Calculations on ScInGe2O7 (space group C2/m) with revPBE0 yield a calculated band gap of 5.6 eV.
With WC, we obtain for Zn3Pt2La (space group P6/mmm) (remark: doubtful) a density of states within about 0.2 eV of the Fermi level of 0.433 states/eV per atom.
Calculations on cinnabar-type HgSe (space group P3221) (at 0.5 GPa) with rev-vdW-DF2 (remark: without LO-TO splitting) yield a top optical phonon of 203 cm⁻¹. In the lab, HgSe (F-43m) at ambient pressure shows a highest zone-centre phonon of 133 cm⁻¹ (90 K, Raman scattering).
Calculations on CoAg2Ru2 (space group R3m) (all spins aligned parallel) with DFT-r2SCAN yield a net moment of 0.3 μB per atom.